1. B2 YMg (space group No. 221), +0.8% axial strain in the [110] direction: PBEsol phonon-limited resistivity at 300 K 47 μΩ cm
2. rock-salt ScS (space group Fm-3m): LDA volume 17 Å³/atom; vs experiment: volume = 17.23 Å³/atom (diffraction)
3. InAs (indium arsenide), at 4.5 GPa: GFN1-xTB (tight binding) volume 26 Å³/atom; vs experiment: InAs (F-43m) at ambient pressure: volume = 27.79 Å³/atom (diffraction)
4. Al₄P₃As (space group No. 115): HSE06@PBE theoretical band gap 2.1 eV
5. CaCSe3 (space group R-3c): PBEsol lowest optical phonon at the zone centre (negative if imaginary) -56.15 cm⁻¹
6. In₄SbAs₃ (space group No. 215): PET-OMAD-S (machine-learned potential) volume 30 Å³/atom
7. AlB2-type TaB₂, at 4 GPa: PBEsol resistivity from phonons at 300 K (in the basal plane) 8.850 μΩ cm, resistivity from phonons at 300 K (along c) 8.722 μΩ cm, electron-phonon coupling constant λ 0.826, electrons' mean free path at 300 K 7.074 nm; vs experiment: TaB2 (P6/mmm) at ambient pressure: resistivity = 14 μΩ cm; TaB2 (hexagonal, P6/mmm) at ambient pressure: resistivity = 37 μΩ cm
8. fluorite-type LuH₂: PBE (remark: without LO-TO splitting) highest zone-center phonon frequency 1182 cm-1; vs experiment: highest zone-centre phonon = 1200 cm⁻¹ (powder, Raman spectroscopy)
9. rock-salt BaTe (space group Fm-3m), +0.75% uniaxial strain along [110]: WC theoretical band gap 1.4 eV
10. 2H-SnS2 (space group P-3m1), -0.5% biaxial strain in the (0001) plane: PBE+D3(BJ) hole mass (harmonic mean over directions) 0.879 m_e, shear modulus (Hill average) 23.36 GPa, Young's modulus (Hill average) 57.84 GPa, elastic constant C11 130.9 GPa, elastic constant C12 34.59 GPa
11. vacancy-ordered double perovskite SnCs₂Cl₆ (space group No. 225), at 6 GPa: PBEsol mean electron effective mass 0.35 m_e
12. CaCl2 (space group Fm-3m): PBEsol formation energy -2.4 eV/atom; vs experiment: CaCl2 (hydrophilite, Pnnm): formation enthalpy = -795.8 kJ/mol (298.15 K)
13. hexagonal VB₂: PBEsol lattice constant a 2.982 Å, lattice constant c 2.987 Å, density 5.240 g/cm³, mean distance to the nearest neighbour 1.907 Å, shortest distance from V to its first shell of neighbours 2.279 Å, longest distance from V to its first shell of neighbours 2.279 Å; vs experiment: a = 2.998, c = 3.057 Å (AlB2 type), density = 5.05 g/cm³
14. In₂AlAs₃ (indium aluminum arsenide) (space group No. 164): PET-OMAD-S (machine-learned potential) volume 21 Å³/atom
15. HfMoC (hafnium molybdenum carbide) (space group No. 156): revPBE volume 14 Å³/atom
16. AlCaSiH (space group No. 156): PET-OMAD-S (machine-learned potential) (remark: without LO-TO splitting) highest zone-center phonon frequency 1191 cm-1
17. Hf-Ga compound Hf₂Ga (space group No. 140): rSCAN (remark: doubtful: it includes the strain energy of another functional's geometry) formation energy -0.5 eV/atom
18. V2TlS2 (space group I4/mmm): PBEsol density 6.739 g/cm³, mean distance to the nearest neighbour 2.539 Å, lattice constant a 3.557 Å, lattice constant c 14.43 Å, mean distance from the V site to its 4 nearest neighbours 2.363 Å
19. half-Heusler TaCoSn (space group F-43m): LDA mean electron effective mass 1.19 m_e
20. A15 V₃Si: PBEsol density of states within about 0.2 eV of the Fermi level 1.503 states/eV per atom
21. FeSi-type RuSi (space group P213): PBE theoretical smallest direct gap 0.325 eV; vs experiment: band gap = 0.31 eV (activated resistivity)
22. tetragonal TlInSe2 (space group I4/mcm): LDA formation energy -0.5 eV/atom
23. MgO (space group Fm-3m), at 3 GPa: PBE volume 9 Å³/atom; vs experiment: MgO (Fm-3m) at ambient pressure: volume = 9.31 Å³/atom (296 K, diffraction)
24. Nowotny–Juza MgLiAs: PBEsol mean electron effective mass 0.30 m_e